First-principles data

[PBEsol] TaMoCN(11-20) (space group P3m1), t_film = 8.7 Å: work function φ = 4.0 eV
[PBEsol] rutile-type CrO2(001), t_film = 7.2 Å: work function φ = 5.9 eV
[r²SCAN] LiZn3(0001) (space group P63/mmc), t_film = 4.4 Å: work function φ = 3.8 eV
[WC] PtNiGeSi(110) (space group Pmm2), t_film = 9.5 Å: work function φ = 4.9 eV
[rev-vdW-DF2] 4H-NbSe2, 2D sheet, N = 2 layers: work function φ = 5.8 eV; vs measured: NbSe2 (P63/mmc): work function 5.9 eV
[r²SCAN] HfRe2 (space group P63/mmc), (10-10) surface, 13.6 Å film: work function φ = 4.1 eV
[PBEsol] Zr2N(001) (space group P42/mnm), t_film = 8.2 Å: work function φ = 3.1 eV
[PBE] HfCoSi(110) (space group F-43m), t_film = 10.2 Å: work function φ = 3.9 eV
[PBEsol] FeCoNi(110) (space group I4mm), t_film = 6.9 Å: work function φ = 4.7 eV
[PBE] CuP2(001) (space group P21/c), t_film = 6.8 Å: work function φ = 5.3 eV
[PBE] TaMo4 (space group Fmmm), (010) surface, 4.5 Å film: work function φ = 4.5 eV
[PBE] MnNi3, slab model of the (111) surface, approx. thickness 8 Å, Pt instead of the outermost Ni: work function φ = 5.3 eV
[PBEsol] rock-salt HfN(001), t_film = 6.8 Å: work function φ = 2.3 eV; vs measured: HfN (Fm-3m): work function 3.7 eV
[PBE] Ti (space group P6/mmm), (0001) surface, 12.1 Å film: work function φ = 3.3 eV; vs measured: Ti (P63/mmc): work function 4.45 eV ((0001) face)
[r²SCAN] SrCu2Ga(11-20) (space group R-3m), t_film = 8.4 Å: work function φ = 3.6 eV
[LDA] L12 MgAg3(111) (space group Pm-3m), t_film = 4.7 Å: work function φ = 4.7 eV